1. Co₂MnGe (space group Fm3̄m, #225): GGA-PBEsol volume 11 Å³ per atom
2. MnPS₃ (space group C2/m, #12): vdW-DF2 volume 22 Å³ per atom
3. SrBi₂O₆ (space group P3̄1m, #162): SCAN cell parameter a 5.569 Å, c 5.332 Å; vs expt.: a = 5.541, c = 5.34 Å (diffraction)
4. L12 Pd₃Pb: r2SCANh cell parameter a 4.061 Å; vs expt.: a = 4.01 Å (L1_2 (AuCu3 type))
5. Mg₇Si₄O₁₄(OH)₂ (space group C2, #5): r2SCANh cell parameter a 10.163 Å, b-axis lattice constant 11.568 Å, c 5.654 Å, β angle 126.38 °
6. Bi₄O₃(BO₃)₂ (space group P2₁/c, #14): r2SCAN+rVV10 formation energy -1.8 eV atom⁻¹
7. HoFeO₃ (space group Pnma, #62): B3LYP (remark: of the electrons alone, at long wavelengths) refractive index (RI) 2.30, refractive index anisotropy (Δn) 0.0620; vs expt.: size of the birefringence = 0.042 (orthorhombic perovskite, at 633 nm)
8. CdCl2-type MnCl₂: PBE+U calculated energy gap 4.1 eV
9. mullite-type Bi₂Fe₄O₉: r²SCAN crystal cohesive energy 4.81 eV atom⁻¹
10. PrRu4P12 (space group Im-3): vdW-DF2 formation energy -0.5 eV atom⁻¹
11. Ruddlesden-Popper Sr₂TiO₄ (space group I4/mmm, #139): PBE0 cell parameter a 3.881 Å, c 12.544 Å; vs expt.: a = 3.89, c = 12.609 Å (tetragonal Ruddlesden-Popper n=1, ceramic, powder XRD)
12. tetragonal CeVO₄ (space group I4₁/amd, #141): B3LYP bulk modulus B 111 GPa; vs expt.: bulk modulus = 118.9 GPa (zircon, high-pressure powder XRD)